Simulation summary

gallium monosulfide (GaS) [P-6m2], nanosheet, 2-layer slab / PBE+D3(BJ) (remark: doubtful) / electron effective mass: 0.49 electron masses
ordered SnS0.5Se1.5 [C2/m], nanosheet, 1-layer / PBE+D3(BJ) (remark: doubtful) / electron effective mass: 0.33 electron masses
SnPtS4 [P2/m] / rev-vdW-DF2 / electron effective mass: 0.50 electron masses
Bi2S3 [C2/m] / rev-vdW-DF2 / electron effective mass: 0.21 electron masses; vs expt.: Bi2S3 (Pnma): electron mass 0.76 m_e (polycrystal, 3.4e+19 carriers per cm³, 295 K)
SiSSe [P3m1], nanosheet, 2-layer slab / PBE+D3(BJ) / electron effective mass: 0.26 electron masses
Na2TaNbO6 [R3] / revPBE / electron effective mass: 0.74 electron masses
CsK3Ag2SbBi [Pm] / DFT-PBE / electron effective mass: 0.21 electron masses
ordered InSe0.75S0.25 [Cm], nanosheet, 2-layer slab / PBE+D3(BJ) / electron effective mass: 0.17 electron masses